Calculated properties

We ran WC on HfZr6In (P-6m2, hexagonal) (remark: doubtful: it includes the strain energy of another functional's geometry) and found that its enthalpy of formation is -0.1 eV per atom.
When AlB2-type niobium diboride (P6/mmm, hexagonal) is calculated with r2SCAN+SOC, the enthalpy of formation is -0.8 eV per atom. Experimentally, NbB2 (P6/mmm) has a formation enthalpy of -251 kJ/mol.
We ran r2SCAN on CaSn2Se3 (P-3m1) and found that its enthalpy of formation is -1.0 eV per atom.
When Sn4SPoTe2 (Fmm2, orthorhombic) is calculated with HSE06 (remark: doubtful: it includes the strain energy of another functional's geometry), the enthalpy of formation is -0.2 eV per atom.
We ran LDA on Sc2Al (P63/mmc) and found that its enthalpy of formation is -0.4 eV per atom.
When SbNbO4 (Cmc21, orthorhombic) is calculated with HSE06, the enthalpy of formation is -2.2 eV per atom.
When Ru2CoNi2Al3 (R3m, rhombohedral) is calculated with PBEsol, the enthalpy of formation is -0.4 eV per atom.
When Hf2WAl2Ga (C2/m, monoclinic) is calculated with HSE06, the enthalpy of formation is -0.4 eV per atom.
When Sr2La2CoRh (Amm2) (1 + 1 superlattice) is calculated with r2SCAN, the enthalpy of formation is -0.2 eV per atom.
We ran SG4 on Ba8PbGeP2 (P4/mmm) (1 + 1 superlattice) (remark: doubtful: it includes the strain energy of another functional's geometry) and found that its enthalpy of formation is -0.6 eV per atom.
When SmMnGa (P4/nmm) is calculated with SevenNet-l3i5 (machine-learned potential), the enthalpy of formation is -0.2 eV per atom.
When Ir3PtCoNi (Pm) (1 + 1 superlattice) is calculated with r2SCAN (remark: doubtful: it includes the strain energy of another functional's geometry), the enthalpy of formation is 0.1 eV per atom.
We ran PET-OMat-S (machine-learned potential) on Co2PtNi3 (P3m1) and found that its enthalpy of formation is 0.0 eV per atom.
When Mg2CrMoN4 (P-6m2, hexagonal) (superlattice period 1 + 1) is calculated with LDA (remark: doubtful: it includes the strain energy of another functional's geometry), the enthalpy of formation is -1.2 eV per atom.
We ran PET-OMat-S (machine-learned potential) on Hf2V2FeRuNi2 (Pmm2, orthorhombic) (superlattice period 1 + 1) and found that its enthalpy of formation is -0.3 eV per atom.
When germanium disulfide (I-42d, tetragonal) is calculated with optB88-vdW (remark: doubtful: it relaxed to a cell whose proportions differ from the given one's by over 8%), the enthalpy of formation is -0.5 eV per atom. Experiment gives GeS2 (P21/c) a formation enthalpy of -125 kJ/mol (at 298 K, by fluorine bomb calorimetry).